Computed values

| formula | space group | system | functional | remark | calculated Eg [eV] | measured |
|---|---|---|---|---|---|---|
| MoGeSi (100) | #107 | 11.4 Å thick layer | DFT-LDA | - | 0.0 | - |
| β-Sn3N4 (0001) | #176 | 5.2 Å thick layer | HSE06@PBE | - | 1.0 | bulk Sn3N4 (γ, spinel, Fd-3m): band gap = 1.55 eV |
| ordered Hf0.5Ti0.5Si (010) | #11 | 7.4 Å thick layer | r2SCAN meta-GGA | - | 0.0 | - |
| Ba4HfSnPb2O12 | #139 | - | DFT-LDA | - | 0.6 | - |
| Te | - | (0001) film, ~8 Å thick | HSE06 hybrid DFT | - | 0.0 | - |
| ordered SnS1.5Se0.5 | #12 | - | HSE06@PBE | - | 1.5 | - |
| Pb3CdS4 (11-20) | #166 | 10.2 Å thick layer | HSE06 hybrid DFT | - | 1.2 | - |
| zinc-blende InP (110) | - | 10.5 Å thick layer | PBE+D3(BJ) | - | 1.0 | bulk InP (sphalerite, F-43m): band gap = 1.35 eV (at Γ) |
| ordered In0.5Ga0.5N (11-20) | #156 | 10.1 Å thick layer | DFT (PBEsol) | - | 0.7 | In0.5Ga0.5N (alloy, wurtzite, P63mc): band gap = 1.75 eV (film, 295 K, optical absorption) |
| MgCdZn2O4 (11-20) | #156 | 6.7 Å thick layer | HSE06@PBE | - | 2.8 | - |
| Ti2O3 (0001) | #167 | 6.9 Å thick layer | r2SCAN meta-GGA | doubtful: so small a gap may close between the k-points | 0.0 | bulk Ti2O3 (corundum, R-3c): band gap = 0.2 eV (298 K) |
| Sb2SSeTe | #160 | - | PBE+D3(BJ) | - | 0.5 | - |
| NaBiF4 | R-3m | (11-20) surface, 6.0 Å film | DFT-LDA | - | 3.7 | - |
| YInSc2Al2N6 | #5 | - | HSEsol | - | 2.6 | - |
| 15R-ZnS (11-20) | - | 7.6 Å thick layer | PBEsol+D3(BJ) | - | 2.6 | bulk ZnS (phase not stated): band gap = 3.7 eV (0 K) |
| ordered GeS0.5Te0.5 (010) | #8 | 4.0 Å thick layer | HSE06@PBE | - | 1.7 | - |
| MgAg2 (110) | #12 | 5.9 Å thick layer | DFT-LDA | - | 0.0 | - |
| zinc-blende GaAs (110) | - | 12.2 Å thick layer | DFT-LDA | - | 0.7 | bulk GaAs (F-43m): band gap = 1.5 eV (0 K) |
| Pb2MoWO8 | #82 | - | HSE06 hybrid DFT | - | 3.8 | - |
| ordered GaSe0.5S0.5 | #160 | sheet, layer count 3 | PBE0@PBE | - | 2.8 | - |
| ZrTi5N6 (100) | #12 | 12.8 Å thick layer | r²SCAN+rVV10 | - | 0.0 | - |
| ordered Zr0.5Ti0.5O2 (100) | #119 | 5.8 Å thick layer | HSE06 hybrid DFT | - | 4.2 | bulk Zr0.5Ti0.5O2 (alloy, Pbcn): band gap = 3.65 eV (diffuse reflectance at room temperature) |
| BN | #187 | sheet, thickness 1 layer | HSE06@PBE | - | 5.7 | BN (P-6m2): optical gap = 6.15 eV (nanostructure, 1 layer, 4 K, deep-UV reflectance contrast) |
| In3NAs2 (100) | #119 | 4.1 Å thick layer | r2SCAN meta-GGA | - | 0.5 | - |
| WSnTe4 | Imma | - | LAK | - | 0.0 | - |
| LaAgO2 | #166 | - | HSE06@PBE | - | 4.2 | - |
| ordered Sn0.75Ge0.25O2 | #21 | - | WC | - | 1.3 | - |
| BiSbSeTe2 | #160 | sheet, thickness 1 layer | DFT-LDA | - | 0.9 | - |
| GaAlNP (11-20) | #160 | 7.1 Å thick layer | WC | - | 0.9 | - |
| Cs2TiCl3Br3 | R3m | (11-20) surface, 11.1 Å film | HSE06 hybrid DFT | - | 2.9 | - |
| Cd2SnO4 (010) | #55 | 5.0 Å thick layer | DFT-LDA | - | 0.8 | - |
| ordered Sc0.8Al0.2N (100) | #12 | 18.2 Å thick layer | DFT (PBE) | - | 0.0 | - |